Crystal & Case & experiment & Functional & V/N [Å3/atom] \\
\hline
CaO & -0.8% uniaxial strain along [110] & unstrained CaO (Fm-3m): volume = 13.97 Å³/atom (293 K, diffraction) & rev-vdW-DF2 & 13.9 \\